Relaxed structures from a DFT study of As on Se's site in Sb2Se3 (Pnma)

They can include metastable forms and reference structures, such as a clean host or a free molecule. Learned potentials proposed many of the starting structures, and made any amorphous part.

A periodic cell (AsSb24Se35, charge +1), relaxed in HSE06:
60
Lattice="0 0 -11.609 0 -11.9659 0 -12.0115 0 0" pbc="T T T"
Sb -4.285 -8.965 -11.173
Sb -4.264 -5.004 -11.171
Se -10.476 -9.042 -11.051
Sb -4.277 -1.007 -11.148
Se -10.448 -5.029 -10.918
Se -10.457 -1.038 -10.793
Se -6.623 -8.998 -10.114
Se -6.621 -5.005 -10.132
Se -6.63 -1.017 -10.107
Sb -11.738 -7.029 -9.887
Sb -11.667 -10.913 -9.594
Se -3.476 -10.98 -9.369
Se -3.499 -6.984 -9.384
Sb -11.67 -3.082 -9.438
Se -3.485 -3.006 -9.368
Se -9.598 -7.055 -8.097
Se -9.544 -10.938 -8.039
Se -9.497 -3.016 -7.985
Sb -5.606 -10.971 -7.804
Sb -5.641 -6.922 -7.821
Sb -5.605 -2.965 -7.783
Se -0.734 -8.839 -7.392
Se -0.627 -4.963 -7.275
Se -0.596 -0.984 -7.327
Se -4.542 -8.927 -6.45
Sb -10.335 -8.915 -6.438
Se -4.484 -4.966 -6.427
Se -4.474 -0.996 -6.411
Sb -10.274 -5.004 -6.206
Sb -10.306 -1.007 -6.128
Sb -1.911 -10.572 -5.709
Sb -1.619 -2.847 -5.492
Se -7.581 -11.029 -5.171
Se -7.574 -7.037 -5.171
Sb -1.816 -6.758 -5.24
Se -7.557 -3.047 -5.171
Se -11.277 -3.031 -4.432
Se -11.448 -6.959 -4.289
As -11.882 -11.325 -4.201
Sb -6.447 -9.03 -3.811
Sb -6.427 -5.044 -3.815
Sb -6.42 -1.041 -3.836
Se -1.839 -0.711 -3.694
Se -2.579 -8.905 -3.63
Se -2.478 -4.831 -3.523
Sb -0.364 -9.149 -2.192
Se -8.544 -9.002 -2.209
Se -8.53 -5.016 -2.208
Se -8.522 -1.023 -2.215
Sb -0.344 -4.985 -1.967
Se -5.367 -10.986 -1.489
Se -5.375 -7.005 -1.476
Se -5.371 -3.01 -1.495
Sb -0.042 -1.06 -1.458
Se -1.488 -6.946 -0.686
Se -1.478 -11.011 -0.608
Se -1.536 -2.985 -0.579
Sb -7.713 -10.996 -0.441
Sb -7.728 -7.007 -0.418
Sb -7.71 -3.026 -0.448

A periodic cell (AsSb24Se35, charge -1), relaxed in HSE06:
60
Lattice="0 0 -11.609 0 -11.9659 0 -12.0115 0 0" pbc="T T T"
Sb -4.27 -8.953 -11.202
Sb -4.263 -4.97 -11.204
Sb -4.271 -0.983 -11.201
Se -10.447 -9.034 -10.954
Se -10.519 -5.036 -11.05
Se -10.453 -1.021 -10.955
Se -6.626 -4.984 -10.16
Se -6.621 -8.98 -10.145
Se -6.621 -0.993 -10.14
Sb -11.566 -11.006 -9.551
Sb -11.564 -7.023 -9.595
Sb -11.556 -3.032 -9.588
Se -3.479 -10.961 -9.409
Se -3.497 -6.967 -9.409
Se -3.5 -2.988 -9.41
Se -9.469 -6.967 -8.058
Se -9.46 -3.053 -8.062
Se -9.524 -10.985 -7.919
Sb -5.599 -10.938 -7.828
Sb -5.621 -6.95 -7.818
Sb -5.622 -2.961 -7.818
Se -0.601 -8.968 -7.258
Se -0.614 -4.994 -7.294
Se -0.6 -1.015 -7.259
Se -4.48 -8.93 -6.47
Se -4.481 -4.956 -6.469
Se -4.482 -0.978 -6.47
Sb -10.208 -5.007 -6.398
Sb -10.355 -9.1 -6.003
Sb -10.364 -0.899 -5.986
Sb -1.753 -10.955 -5.436
Sb -1.715 -6.962 -5.371
Sb -1.723 -2.984 -5.363
Se -7.523 -11.002 -5.176
Se -7.541 -7.004 -5.17
Se -7.545 -3.029 -5.168
As -11.4 -10.978 -4.296
Se -11.398 -6.989 -4.301
Se -11.403 -2.99 -4.3
Sb -6.41 -8.999 -3.813
Sb -6.396 -5.015 -3.828
Sb -6.41 -1.037 -3.81
Se -2.513 -8.975 -3.612
Se -2.503 -4.979 -3.595
Se -2.514 -0.982 -3.61
Se -8.526 -8.984 -2.23
Se -8.511 -4.995 -2.227
Se -8.532 -1.007 -2.233
Sb -0.395 -8.961 -2.053
Sb -0.395 -0.96 -2.048
Sb -0.409 -4.956 -1.949
Se -5.388 -10.968 -1.5
Se -5.389 -6.99 -1.493
Se -5.392 -2.987 -1.489
Se -1.517 -10.941 -0.668
Se -1.549 -6.953 -0.654
Se -1.549 -2.958 -0.645
Sb -7.739 -10.986 -0.442
Sb -7.739 -6.983 -0.427
Sb -7.743 -3.019 -0.429

A periodic cell (AsSb24Se35, charge +5), relaxed in DD-RSH-CAM:
60
Lattice="0 0 -11.609 0 -11.9659 0 -12.0115 0 0" pbc="T T T"
Sb -4.259 -8.956 -11.259
Sb -4.284 -1.015 -11.262
Se -10.56 -8.979 -10.995
Sb -4.22 -4.981 -11.047
Se -10.53 -1.018 -10.996
Se -10.49 -4.988 -10.831
Se -6.766 -5.027 -10.257
Se -6.652 -8.962 -10.175
Se -6.665 -1.011 -10.168
Sb -11.737 -10.977 -9.669
Sb -11.743 -6.972 -9.573
Sb -11.744 -2.998 -9.588
Se -3.488 -10.966 -9.454
Se -3.606 -6.963 -9.38
Se -3.627 -3.012 -9.379
Se -9.527 -10.974 -8.143
Sb -5.666 -10.932 -8.041
Se -9.57 -7.088 -8.003
Se -9.58 -2.89 -8.01
Sb -5.745 -6.923 -7.622
Sb -5.774 -2.988 -7.613
Se -0.659 -4.973 -7.305
Se -0.733 -9.049 -7.248
Se -0.744 -0.871 -7.222
Se -4.58 -8.98 -6.467
Se -4.617 -0.921 -6.453
Sb -10.31 -9.004 -6.413
Se -4.483 -4.941 -6.399
Sb -10.317 -0.99 -6.39
Sb -10.416 -4.984 -6.059
Sb -2.26 -10.929 -5.57
Sb -1.776 -6.968 -5.36
Sb -1.788 -2.921 -5.363
Se -7.471 -11.048 -5.185
Se -7.521 -7.018 -5.186
Se -7.523 -3.042 -5.175
Se -11.408 -6.953 -4.322
Se -11.409 -2.995 -4.344
Sb -6.381 -5.029 -3.831
As -9.345 -10.99 -3.713
Se -2.346 -9.078 -3.658
Sb -6.277 -8.898 -3.748
Sb -6.284 -1.159 -3.732
Se -2.336 -0.836 -3.654
Se -2.536 -4.963 -3.566
Se -8.62 -9.075 -2.406
Se -8.6 -0.927 -2.364
Se -8.567 -5.013 -2.254
Sb -0.349 -4.968 -2.149
Sb -0.232 -8.989 -1.775
Sb -0.239 -0.928 -1.762
Se -5.44 -7.051 -1.63
Se -5.46 -2.978 -1.576
Se -5.397 -10.979 -1.504
Se -1.499 -7.01 -0.684
Se -1.521 -2.899 -0.705
Se -1.575 -10.925 -0.579
Sb -7.712 -6.889 -0.413
Sb -7.749 -3.168 -0.405
Sb -7.656 -10.991 -0.233

A periodic cell (AsSb24Se35, charge +4, net moment 1 μB), relaxed in DD-RSH-CAM:
60
Lattice="0 0 -11.609 0 -11.9659 0 -12.0115 0 0" pbc="T T T"
Sb -4.265 -8.963 -11.254
Sb -4.299 -1.015 -11.268
Sb -4.227 -4.982 -11.061
Se -10.583 -8.981 -11.009
Se -10.548 -1.016 -11.013
Se -10.427 -4.986 -10.864
Se -6.777 -5.03 -10.268
Se -6.657 -8.97 -10.178
Se -6.679 -1.016 -10.177
Sb -11.75 -10.977 -9.672
Sb -11.709 -6.991 -9.568
Sb -11.698 -3.002 -9.598
Se -3.476 -10.975 -9.471
Se -3.609 -6.966 -9.391
Se -3.631 -3.014 -9.394
Se -9.537 -10.975 -8.174
Sb -5.604 -10.934 -7.985
Se -9.537 -7.063 -7.996
Se -9.542 -2.924 -8.002
Sb -5.738 -6.941 -7.604
Sb -5.766 -2.98 -7.594
Se -0.735 -8.965 -7.378
Se -0.66 -4.966 -7.276
Se -0.738 -0.948 -7.323
Sb -10.367 -9.002 -6.457
Se -4.515 -8.975 -6.464
Se -4.554 -0.933 -6.452
Se -4.462 -4.948 -6.407
Sb -10.349 -0.995 -6.435
Sb -10.406 -4.985 -6.061
Sb -1.77 -2.915 -5.377
Sb -2.004 -10.913 -5.318
Sb -1.777 -6.941 -5.349
Se -7.477 -11.054 -5.206
Se -7.501 -7.017 -5.19
Se -7.504 -3.043 -5.176
Se -11.408 -6.98 -4.32
Se -11.402 -2.971 -4.341
Sb -6.273 -8.911 -3.756
Sb -6.365 -5.03 -3.819
As -9.354 -10.992 -3.737
Sb -6.281 -1.151 -3.726
Se -2.507 -4.956 -3.567
Se -2.452 -0.931 -3.556
Se -2.5 -8.957 -3.542
Se -8.626 -9.081 -2.424
Se -8.602 -0.93 -2.372
Se -8.562 -5.02 -2.273
Sb -0.333 -4.959 -2.104
Sb -0.349 -8.951 -1.84
Sb -0.327 -0.942 -1.817
Se -5.453 -7.064 -1.639
Se -5.484 -2.976 -1.585
Se -5.415 -10.982 -1.507
Se -1.511 -2.94 -0.66
Se -1.612 -10.921 -0.592
Se -1.493 -6.945 -0.632
Sb -7.726 -6.894 -0.41
Sb -7.783 -3.174 -0.402
Sb -7.675 -10.998 -0.231

A periodic cell (AsSb24Se35, charge +3), relaxed in DD-RSH-CAM:
60
Lattice="0 0 -11.609 0 -11.9659 0 -12.0115 0 0" pbc="T T T"
Sb -4.268 -9.038 -11.243
Sb -4.303 -1.061 -11.25
Sb -4.188 -5.055 -11.081
Se -10.577 -8.94 -11.037
Se -10.535 -0.974 -11.037
Se -10.429 -4.923 -10.923
Se -6.658 -9.021 -10.163
Se -6.76 -5.062 -10.248
Se -6.684 -1.06 -10.158
Sb -11.714 -10.927 -9.677
Sb -11.677 -2.937 -9.658
Sb -11.686 -6.97 -9.618
Se -3.467 -11.025 -9.457
Se -3.611 -7.017 -9.377
Se -3.628 -3.064 -9.388
Se -9.535 -10.939 -8.164
Se -9.522 -6.981 -8
Se -9.535 -2.923 -8
Sb -5.579 -10.975 -7.944
Sb -5.74 -6.997 -7.603
Sb -5.754 -3.019 -7.612
Se -0.728 -8.909 -7.425
Se -0.677 -4.917 -7.256
Se -0.748 -0.883 -7.317
Se -4.49 -9.008 -6.457
Sb -10.394 -8.942 -6.443
Se -4.47 -4.997 -6.401
Sb -10.37 -0.971 -6.42
Se -4.541 -0.993 -6.446
Sb -10.386 -4.94 -6.103
Sb -1.779 -6.842 -5.379
Sb -1.754 -2.861 -5.411
Se -7.487 -11.083 -5.201
Se -7.505 -7.055 -5.177
Se -7.509 -3.091 -5.156
Sb -1.532 -10.829 -5.146
Se -11.398 -2.898 -4.365
Se -11.425 -6.969 -4.34
Sb -6.299 -8.962 -3.756
Sb -6.363 -5.073 -3.794
As -9.371 -11.032 -3.718
Sb -6.3 -1.196 -3.72
Se -2.622 -8.89 -3.573
Se -2.493 -4.901 -3.581
Se -2.517 -0.876 -3.593
Se -8.63 -9.107 -2.393
Se -8.608 -0.972 -2.352
Se -8.556 -5.069 -2.255
Sb -0.51 -8.944 -2.024
Sb -0.363 -4.924 -2.014
Sb -0.451 -0.888 -1.948
Se -5.448 -7.104 -1.611
Se -5.481 -3.011 -1.585
Se -5.432 -11.022 -1.477
Se -1.648 -10.892 -0.619
Se -1.5 -6.856 -0.585
Se -1.534 -2.934 -0.624
Sb -7.72 -6.936 -0.38
Sb -7.779 -3.228 -0.38
Sb -7.696 -11.04 -0.204

A periodic cell (AsSb24Se35, charge +2, net moment 1 μB), relaxed in DD-RSH-CAM:
60
Lattice="0 0 -11.609 0 -11.9659 0 -12.0115 0 0" pbc="T T T"
Sb -4.319 -1.08 -11.259
Sb -4.287 -9.034 -11.197
Sb -4.229 -5.062 -11.094
Se -10.56 -8.935 -11.004
Se -10.523 -0.964 -11.009
Se -10.444 -4.925 -10.924
Se -6.724 -5.082 -10.214
Se -6.684 -1.048 -10.166
Se -6.656 -9.028 -10.137
Sb -11.694 -2.937 -9.669
Sb -11.697 -10.914 -9.644
Sb -11.682 -6.951 -9.606
Se -3.464 -11.039 -9.447
Se -3.538 -7.04 -9.363
Se -3.622 -3.085 -9.397
Se -9.526 -10.926 -8.121
Se -9.5 -6.875 -8.06
Se -9.54 -2.903 -8
Sb -5.585 -10.972 -7.943
Sb -5.681 -7.019 -7.691
Sb -5.737 -3.02 -7.625
Se -0.658 -8.935 -7.329
Se -0.675 -4.918 -7.256
Se -0.765 -0.89 -7.313
Se -4.529 -1.008 -6.46
Se -4.499 -9.021 -6.439
Sb -10.296 -8.868 -6.383
Se -4.471 -5.004 -6.407
Sb -10.392 -0.958 -6.407
Sb -10.356 -4.926 -6.154
Sb -1.748 -6.893 -5.374
Sb -1.764 -2.892 -5.384
Se -7.531 -11.135 -5.186
Se -7.534 -7.063 -5.199
Se -7.522 -3.095 -5.155
Sb -1.499 -10.873 -5.113
Se -11.382 -6.978 -4.346
Se -11.403 -2.895 -4.345
As -9.607 -10.781 -3.995
Sb -6.368 -8.991 -3.783
Sb -6.388 -5.088 -3.812
Sb -6.356 -1.193 -3.663
Se -2.567 -8.907 -3.559
Se -2.478 -4.929 -3.57
Se -2.551 -0.908 -3.568
Se -8.701 -9.134 -2.43
Se -8.56 -5.035 -2.251
Se -8.573 -1.075 -2.231
Sb -0.47 -8.948 -1.976
Sb -0.345 -4.921 -2.002
Sb -0.45 -0.875 -1.99
Se -5.473 -7.131 -1.614
Se -5.438 -11.032 -1.502
Se -5.428 -3.063 -1.534
Se -1.633 -10.895 -0.61
Se -1.484 -6.869 -0.588
Se -1.503 -2.932 -0.62
Sb -7.816 -3.08 -0.475
Sb -7.749 -11.095 -0.326
Sb -7.711 -6.876 -0.343

A periodic cell (AsSb24Se35, charge +1), relaxed in DD-RSH-CAM:
60
Lattice="0 0 -11.609 0 -11.9659 0 -12.0115 0 0" pbc="T T T"
Sb -4.28 -8.966 -11.172
Sb -4.258 -5.005 -11.171
Se -10.475 -9.046 -11.061
Sb -4.271 -1.007 -11.148
Se -10.448 -5.029 -10.926
Se -10.446 -1.038 -10.786
Se -6.627 -8.999 -10.107
Se -6.624 -5.004 -10.124
Se -6.633 -1.018 -10.101
Sb -11.748 -7.03 -9.893
Sb -11.678 -10.912 -9.594
Se -3.47 -10.98 -9.362
Se -3.493 -6.985 -9.376
Sb -11.68 -3.081 -9.439
Se -3.477 -3.006 -9.361
Se -9.593 -7.052 -8.101
Se -9.539 -10.939 -8.043
Se -9.493 -3.018 -7.993
Sb -5.617 -10.972 -7.8
Sb -5.652 -6.922 -7.818
Sb -5.613 -2.965 -7.779
Se -0.738 -8.836 -7.401
Se -0.632 -4.964 -7.282
Se -0.597 -0.983 -7.334
Sb -10.334 -8.917 -6.434
Se -4.542 -8.927 -6.443
Se -4.482 -4.968 -6.419
Se -4.471 -0.995 -6.401
Sb -10.269 -5.006 -6.207
Sb -10.294 -1.008 -6.133
Sb -1.923 -10.575 -5.711
Sb -1.624 -2.851 -5.488
Se -7.582 -11.032 -5.179
Se -7.575 -7.038 -5.179
Sb -1.82 -6.763 -5.243
Se -7.557 -3.048 -5.179
Se -11.275 -3.033 -4.424
Se -11.444 -6.962 -4.283
As -11.875 -11.323 -4.196
Sb -6.438 -9.03 -3.814
Sb -6.418 -5.044 -3.819
Sb -6.41 -1.042 -3.841
Se -1.839 -0.703 -3.693
Se -2.585 -8.904 -3.623
Se -2.481 -4.828 -3.52
Sb -0.358 -9.145 -2.183
Se -8.552 -9.002 -2.217
Se -8.536 -5.016 -2.215
Se -8.529 -1.023 -2.222
Sb -0.332 -4.982 -1.967
Se -5.364 -10.985 -1.496
Se -5.372 -7.006 -1.482
Se -5.367 -3.01 -1.502
Sb -0.033 -1.058 -1.456
Se -1.496 -6.939 -0.682
Se -1.481 -11.012 -0.597
Se -1.536 -2.983 -0.573
Sb -7.719 -10.995 -0.442
Sb -7.735 -7.007 -0.419
Sb -7.715 -3.026 -0.449

A periodic cell (AsSb24Se35, charge -1), relaxed in DD-RSH-CAM with forces of up to 0.14 eV/Å left:
60
Lattice="0 0 -11.609 0 -11.9659 0 -12.0115 0 0" pbc="T T T"
Sb -4.262 -8.957 -11.201
Sb -4.251 -4.966 -11.202
Sb -4.266 -0.986 -11.197
Se -10.445 -9.038 -10.962
Se -10.504 -5.04 -11.039
Se -10.452 -1.024 -10.964
Se -6.624 -8.979 -10.137
Se -6.629 -4.988 -10.149
Se -6.629 -0.989 -10.136
Sb -11.588 -11.008 -9.571
Sb -11.588 -7.029 -9.604
Sb -11.579 -3.028 -9.599
Se -3.471 -10.962 -9.399
Se -3.499 -6.966 -9.4
Se -3.494 -2.985 -9.396
Se -9.485 -6.987 -8.051
Se -9.479 -3.029 -8.05
Se -9.527 -10.989 -7.94
Sb -5.601 -10.936 -7.816
Sb -5.636 -6.946 -7.812
Sb -5.638 -2.962 -7.819
Se -0.609 -8.969 -7.272
Se -0.615 -4.991 -7.309
Se -0.611 -1.016 -7.277
Se -4.476 -8.923 -6.462
Se -4.484 -4.95 -6.462
Se -4.481 -0.982 -6.462
Sb -10.222 -5.01 -6.36
Sb -10.338 -9.083 -6.042
Sb -10.349 -0.926 -6.034
Sb -1.746 -10.959 -5.407
Sb -1.723 -6.958 -5.371
Sb -1.731 -2.983 -5.366
Se -7.525 -11 -5.188
Se -7.545 -7.004 -5.176
Se -7.55 -3.034 -5.175
As -11.387 -10.976 -4.268
Se -11.39 -6.984 -4.304
Se -11.397 -3.002 -4.304
Sb -6.4 -9 -3.819
Sb -6.386 -5.017 -3.829
Sb -6.404 -1.038 -3.82
Se -2.506 -8.963 -3.598
Se -2.504 -4.975 -3.583
Se -2.514 -0.995 -3.592
Se -8.533 -8.979 -2.242
Se -8.518 -4.996 -2.236
Se -8.533 -1.006 -2.237
Sb -0.362 -8.971 -2.061
Sb -0.367 -0.953 -2.052
Sb -0.403 -4.955 -1.917
Se -5.386 -10.971 -1.509
Se -5.381 -6.988 -1.501
Se -5.386 -2.982 -1.502
Se -1.508 -10.94 -0.669
Se -1.552 -6.951 -0.638
Se -1.548 -2.953 -0.624
Sb -7.749 -10.979 -0.443
Sb -7.741 -6.983 -0.431
Sb -7.745 -3.02 -0.43
